DFT results

ScHfAg (#11)
functional: PET-MAD-S 1.6 (machine-learned potential)
average volume per atom: 20.7 Å³/atom

Al2Cu2S2TeSe (Cm)
functional: MACE-MPA-0 (machine-learned potential)
average volume per atom: 20.7 Å³/atom

TaW₂N₃ (#155)
functional: r2SCAN
average volume per atom: 10.4 Å³/atom

Na3Ag3Sb2 (R-3m)
functional: MS2
average volume per atom: 25.1 Å³/atom

Ag6Si (C2/m)
functional: SG4
average volume per atom: 16.3 Å³/atom

HfZrNi₄Al₂ (#187)
functional: HSE12s+SOC
average volume per atom: 14.2 Å³/atom

BaSr₂Ga (#99)
functional: PET-OMAD-S (machine-learned potential)
average volume per atom: 41.2 Å³/atom

PtPd6Au (Fm-3m)
functional: WC
average volume per atom: 15.0 Å³/atom

CaAl₂O₄ (monocalcium aluminate) (#11)
functional: SevenNet-0 (machine-learned potential)
average volume per atom: 10.7 Å³/atom
measured: CaAl2O4 (P21/c): volume = 12.76 Å³/atom (diffraction)

ZrSiO₄ (zirconium silicate) (#141)
functional: WC
average volume per atom: 11.0 Å³/atom
measured: volume = 10.94 Å³/atom (diffraction)

B19 nitinol (#51)
functional: r2SCAN
average volume per atom: 13.4 Å³/atom
measured: TiNi (P21/m): volume = 13.68 Å³/atom (diffraction)

CuIn₂AsSe₂ (#119)
functional: BEEF-vdW
average volume per atom: 27.5 Å³/atom

BaRh₂Sn (#166)
functional: PBEsol
average volume per atom: 24.6 Å³/atom

Sn₂PtSSe₅ (#156)
functional: r²SCAN+rVV10
average volume per atom: 24.0 Å³/atom

In2Al3P5 (I-4m2), at 3 GPa
functional: LDA
average volume per atom: 21.1 Å³/atom

Al₅N₂As₃ (#160)
functional: HSEsol
average volume per atom: 17.1 Å³/atom

Be₂Mg₂STe₃ (#115)
functional: HSE06
average volume per atom: 25.1 Å³/atom

Zr₅MoN₆ (#187)
functional: PBEsol
average volume per atom: 11.4 Å³/atom

IF₅ (iodine pentafluoride) (#36)
functional: HSE06+D3(BJ)
average volume per atom: 16.9 Å³/atom
measured: IF5 (C2/c): volume = 15.91 Å³/atom (diffraction)

Ag₂TiInO₄ (#12)
functional: HISS
remark: not the ground state
average volume per atom: 13.8 Å³/atom

Ta₂Mo₄CrWN₄ (#107)
functional: HSE06
average volume per atom: 11.9 Å³/atom

rutile GeO2 (P42/mnm), -1.5% biaxial strain in the (110) plane
functional: rigid-ion Morse (force field)
average volume per atom: 9.2 Å³/atom
measured: unstrained GeO2 (P42/mnm): volume = 9.20 Å³/atom (diffraction)

Nb₄Mo₃Pt (#47)
functional: HSEsol
average volume per atom: 16.2 Å³/atom

ordered InAs₀.₄Sb₀.₆ (#160), +1.5% biaxial strain in the (11-20) plane
functional: r²SCAN+D4
average volume per atom: 32.8 Å³/atom